Computed values

| Formula | Space group | System | Method | Result | expt. |
|---|---|---|---|---|---|
| stishovite (SiO2) | P42/mnm | - | vdW-DF3-opt1 | volume 8 A^3/atom | volume = 7.75 Å³/atom (diffraction) |
| PbPtCd2Sr | I4mm | - | MACE-MPA-0 (machine-learned potential) | B_0 41 GPa | - |
| Ba2H2BrI | P4mm | - | LDA | static dielectric constant κ 10 | - |
| NiIn2 | Fm-3m | - | SevenNet-l3i5 (machine-learned potential) | longitudinal acoustic velocity (polycrystalline average) 3.674 km s⁻¹; isotropic aggregate V_S 1.678 km s⁻¹; θ_D from elastic constants 206.4 K | - |
| ordered BaSe0.25Te0.75 | Pmmm | - | PET-MAD-S 1.6 (machine-learned potential) | formation enthalpy -2.2 eV/atom | - |
| Ga2AlBSb4 | P3m1 | - | r2SCAN+SOC | volume 26 A^3/atom | - |
| Os2TiSi | Fm-3m | - | r2SCAN | volume 14 A^3/atom | - |
| Al2PdFe | P4/mmm | - | r2SCAN | electronic DOS in a window of about ±0.2 eV centered on the Fermi energy 0.223 states/eV per atom; average electron speed at the Fermi level 5.994 10⁵ m/s | - |
| ZnCd2PbSe4 | Pm | - | PBEsol | hole effective mass (harmonic mean over directions) 0.836 m₀; G_VRH 9.59 GPa; E_VRH 26.32 GPa; Poisson's ratio (Voigt–Reuss–Hill average) 0.372; longitudinal acoustic velocity (polycrystalline average) 2.778 km s⁻¹ | - |
| tetragonal tungsten trioxide | P4/nmm | -2.4% biaxial strain in the (100) plane | MS-PBEl | calculated E_g 0.7 eV | WO3 (P21/c): band gap = 2.6 eV (n-type) |
| YBS3 | C2/m | +1.5% biaxial strain in the (001) plane | PBEsol | E_strain 3.254 meV per atom; mean in-plane stress σ_∥ (positive = tensile) 1.983 GPa | - |
| ordered ScIn0.5Al1.5Sb3 | Pm | - | PBEsol | electronic DOS in a window of about ±0.4 eV centered on the Fermi energy 0.430 states/eV per atom | - |
| Tl2CaI4 | C2/m | - | PBEsol | formation enthalpy -1.2 eV/atom | - |
| ordered In0.25Ga0.5Al0.25Sb0.75As0.25 | P1 | - | r2SCAN | formation enthalpy -0.3 eV/atom | - |
| NiCo2Ru2 | P2/m | -2% biaxial strain in the (001) plane | PBEsol | net magnetization 0.7 Bohr magnetons per atom | - |
| PdCs2Se2 | Immm | - | HSE06 | average electron effective mass 0.89 m₀ | - |